Formula; Space group; System; Method; Computed band gap [eV]; expt.
SrPdIn; Pnma; (0 0 1) surface plane, thickness t = 12.7 Å; hybrid DFT (HSE06); 0.0; -
CuAg3In4Te8; R3m; -; hybrid DFT (HSE06); 0.0; -
CoFCl; P21/m; two-dimensional structure, 2-layer stack; GW (G₀W₀@r2SCAN); 4.7; -
ScGeSe3; Cmc21; two-dimensional structure, thickness 1 layer; hybrid DFT (HSE06); 0.0; -
V5Pt4Ni; P4/mmm; (1 0 1) surface plane, thickness t = 7.9 Å; hybrid DFT (HSE06); 0.0; -
TiHf2S6; P-31m; -; DFT (r2SCAN); 0.8; -
Y3Cu2; Cmmm; (110) surface, 12.7 Å film; mBEEF; 0.0; -
SrCaO2; I41/amd; -; PBE0; 5.7; -
SrMnIrP2; I-4m2; -; r2SCAN+SOC; 0.0; -
α-quartz GeO2; P3121; -; DFT (r2SCAN); 4.1; band gap 6.6 eV (hexagonal, quartz type)
V8Au; I4/mmm; (1 0 1) surface plane, thickness t = 11.6 Å; DFT (r2SCAN); 0.0; -
HgPbSSe; P2/m; -; r2SCAN50; 3.9; -
Sc3Zr; -; (0001) surface slab, ≈8 Å thick, Sc → Hf substitution at the outermost Sc sites; MGGAC; 0.0; -
Au2PdSn; I-4m2; (100) surface, 4.1 Å film; DFT-PBEsol; 0.0; -
LiO2Cl; P42/ncm; two-dimensional structure, 2-layer stack; HSE06+D3; 4.6; -
BaMgAgGe2; I-4m2; -; DFT (r2SCAN); 0.0; -
LaTaN2O; Pbcm; (010) surface, 8.4 Å film; HISS; 3.3; bulk LaTaN2O (alloy, C2/m): band gap 1.9 eV (optical measurement)
Mn2SnS6; C2/m; -; PBEsol+DMFT; 0.9; -
Cs2PbCl2Br2; I4/mmm; -; WC; 2.5; -
KAsF6; C2/m; (001) surface, 4.2 Å film; HSE12; 9.3; -
Mg8Ag2In; Imm2; (0 1 0) surface plane, thickness t = 14.2 Å; HISS; 0.0; -
ZrTiTa12W2; Fm-3; -; PBEsol+DMFT; 0.0; -
BaMg2P2O8; P-3; (10-11) surface plane, thickness t = 8.0 Å; HISS; 6.8; -
Cs2MgCl4; I4/mmm; (1 0 0) surface plane, thickness t = 7.6 Å; hybrid DFT (HSE06); 5.0; -
TiNbMoAl; P4mm; (1 1 0) surface plane, thickness t = 6.9 Å; DFT-PBEsol; 0.0; -
ordered Mg0.5Hg0.5F; R-3m; -; hybrid DFT (HSE06); 0.0; -
Pd2AuCuSn4; P-3m1; (10-10) surface plane, thickness t = 10.7 Å; hybrid DFT (HSE06); 0.0; -
LuCu2Si2; I4/mmm; (1 0 0) surface plane, thickness t = 7.7 Å; DFT (r2SCAN); 0.0; bulk LuCu2Si2 (I4/mmm): band gap 0 eV (a metal, no gap)
BaZnP; -; (010) film, about 12 Å thick (on the ordered crystal's own axes), with Hg for the outermost Zn; hybrid DFT (HSE06); 0.7; -
Ca2MgCu4; I4/mcm; -; hybrid DFT (HSE06); 0.0; -
ordered GaSb0.875P0.125; P3m1; -; hybrid DFT (HSE06); 0.4; -
Ag2TeS; Cmc21; -; hybrid DFT (HSE06); 0.0; -